Experiment gives HfO2 (monoclinic, P21/c) a formation enthalpy of -1117.6 kJ/mol (298 K, combustion calorimetry). With revPBE, we obtain for rutile HfO2 in P42/mnm (remark: doubtful: it includes the strain energy of another functional's geometry) a ΔH_f of -3.31 eV/atom.

Calculations on Co2NiSi6 in #71 (+0.5% uniaxial strain along [001]) with GFN1-xTB (tight binding) yield a strain energy per atom of 0.100 meV atom⁻¹ and a σ_uniaxial (tensile > 0) of 0.515 GPa.

With HSE, we obtain for InPS3 in #71 a calculated smallest valence-to-conduction band gap at the same k-point of 2.715 eV.

Calculations on Fe5Co4Pd in #83 with GGA-PBEsol yield a near-Fermi-level density of states (DOS, window half-width ≈ 0.2 eV) of 0.950 states/eV per atom, a spin polarisation of the electronic states near the Fermi level of -69.96 % and a largest local magnetic moment (spin contribution) of 2.738 Bohr magnetons.

As measured, CdF2 (Fm-3m) has a volume of 13.03 Å³/atom (diffraction). Calculations on CdF2 (cadmium(II) fluoride) in #152 with PET-OMat-S (machine-learned potential) yield a volume per atom of 14.3 Å³/atom.

With CHGNet 0.3.0 (machine-learned potential), we obtain for ε-FeSi in P213 (+2.4% uniaxial strain along [001]) a lowest Γ-point phonon frequency excluding acoustic modes (imaginary reported as negative) of 70.30 1/cm.

Calculations on Al2NP in #156 (at 6 GPa) with DFT-LDA yield a volume per atom of 14.0 Å³/atom.

Calculations on Sn4C3Ge in P3m1 (-0.75% biaxial strain in the (11-20) plane) with DFT-LDA yield a near-Fermi-level density of states (DOS, window half-width ≈ 0.2 eV) of 0.147 states/eV per atom, a strain energy per atom of 1.249 meV atom⁻¹ and a direction-averaged in-plane stress σ_ip (positive for tension) of -1.704 GPa.

With r²SCAN, we obtain for Ti3Mo3Al2C4 in P-3m1 (at 4 GPa) a volume per atom of 12.3 Å³/atom.

With GGA-PBEsol, we obtain for ordered Hf0.75Ti0.25O2 in #21 (remark: doubtful) an orientationally averaged effective hole mass (harmonic average) of 2.831 m0.

Calculations on GaAl2As2Bi in #156 with DFT-LDA yield a volume per atom of 25.0 Å³/atom.

With GGA-PBE, we obtain for CoNiTe2 in #164 (-1% uniaxial strain along [0001]) (remark: without LO-TO splitting) a top zone-centre optical mode of 217 1/cm.

Calculations on ordered Si0.5Ge2.5N4 in #6 (+2.4% biaxial strain in the (001) plane) with GGA-PBEsol yield a direction-averaged in-plane stress σ_ip (positive for tension) of 8.102 GPa.

Calculations on ordered Al1.75Ga0.25NP in #6 with GGA-PBEsol yield a lattice constant a of 6.008 Å, a cell length b of 3.466 Å, a c lattice constant of 11.47 Å, a mass density of 3.049 g/cm³, a ⟨d_NN⟩ of 2.050 Å and a ∠(a, c) of the conventional cell of 90.56 deg.

With HSE06@PBE, we obtain for SnHfSiO6 in P2 (on the lattice of SnGeSiO6) a calculated smallest valence-to-conduction band gap at the same k-point of 5.085 eV.

Calculations on InI (indium monoiodide) in #194 with PBE0 yield a calculated electronic band gap of 3.38 eV.

Calculations on CoZnOS in P3m1 with PBE+U yield a net magnetic moment μ of 0.75 μ_B/atom.

With GGA-PBEsol, we obtain for PbVN2 in R-3m (at 8 GPa) an average electron speed at the Fermi level of 4.182 10⁵ m/s.

With r²SCAN, we obtain for Ru2B3 in #194 (+1% biaxial strain in the (0001) plane, other dimensions held) a near-Fermi-level density of states (DOS, window half-width ≈ 0.2 eV) of 0.196 states/eV per atom, a strain energy per atom of 4.036 meV atom⁻¹ and a direction-averaged in-plane stress σ_ip (positive for tension) of 6.564 GPa.

Calculations on CuAu-ordered GaP0.5As0.5 in #115 with GGA-PBE yield a lattice constant a of 3.977 Å, a c lattice constant of 5.624 Å, a mass density of 4.581 g/cm³, a ⟨d_NN⟩ of 2.421 Å, a shortest center-to-vertex distance in the P coordination polyhedron of 2.406 Å and a longest P–X distance (X = first-shell neighbor) of 2.406 Å.

With r²SCAN, we obtain for MgZn3O4 in Cm (-2.4% biaxial strain in the (100) plane) a volume per atom of 11.5 Å³/atom.

Calculations on an isolated sheet of Al2BN3 (+2% biaxial strain in its plane) with GGA-PBE yield an ionization potential (IP) of 5.33 eV.

With GGA-PBEsol, we obtain for ordered Sn0.75Si0.25O2 in #12 (+1% biaxial strain in the (001) plane) an orientationally averaged effective hole mass (harmonic average) of 1.472 m0, a strain energy per atom of 1.915 meV atom⁻¹ and a direction-averaged in-plane stress σ_ip (positive for tension) of 3.000 GPa.

With rSCAN, we obtain for CaF2-type cobalt disilicide a near-Fermi-level density of states (DOS, window half-width ≈ 0.2 eV) of 0.320 states/eV per atom and an average electron speed at the Fermi level of 7.988 10⁵ m/s.